Computed values

compound, symmetry, system, observed, theory, formation energy [eV per atom]
Ga₃AlO₆, P-1, -, -, DFT (r2SCAN), -2.39
NiAuTe, I4/mmm, -, -, r2SCAN+rVV10, 0.08
BiCo₂GaO₅, Aem2, -, -, r2SCAN+U+rVV10, -1.40
La₂Tc₃O₉, Pmma, -, -, hybrid DFT (HSE06), -2.32
ScCr₂As₂, Pnma, -, -, r2SCAN+rVV10, -0.68
AlPO4, Pm, -, "AlPO4 (P3221): formation enthalpy = -1734 kJ/mol (298.15 K, HF solution calorimetry of Juza et al.)", DFT (r2SCAN), -2.79
AuTaSbS₅, P-1, -, -, r2SCAN+rVV10, -0.53
MoNi4P, Cmcm, -, -, DFT (r2SCAN), -0.25
Ti₂WO₆, P2/m, -, -, r2SCAN+U, -2.84
NbMoMn3P5, P63mc, -, -, r2SCAN+rVV10, -0.71
ScWAs3, C2/m, -, -, r2SCAN+rVV10, -0.48
CoTe (cobalt monotelluride), P4/nmm, -, CoTe (P63/mmc): formation enthalpy = -38 kJ/mol (298 K), r2SCAN+rVV10, 0.01
Li₂SrCr₂Se₅, P6₃/mmc, -, -, DFT (r2SCAN), -1.18
Co₄Pd₅, I4/mmm, -, -, DFT (r2SCAN), 0.04
Ca4MgPdSi2, I4/mcm, -, -, DFT (PBEsol), -0.52
HgSn₂SbAs, Imma, -, -, r2SCAN+rVV10, 0.04
Na₄PbTi₃(CN₂)₈, R-3m, -, -, DFT (r2SCAN), -0.47
AgSn₂Bi₃, P4bm, -, -, r2SCAN+rVV10, 0.10
CoSi, P21/c, no spin, "CoSi (cubic, P213): formation enthalpy = -100.5 kJ/mol", DFT (r2SCAN), -0.46
LaBiZnO4, P-1, -, -, r2SCAN+rVV10, -2.14
ilmenite-type CuVO₃, R-3, -, -, r2SCAN+U+rVV10, -1.80
InNbS₂, P-6m2, -, -, DFT (r2SCAN), -1.01
RbNdNb₂O₆, Pmma, NSP calculation, -, DFT (r2SCAN), -2.90
perovskite SrIrO3, Pnma, -, -, DFT (r2SCAN), -1.79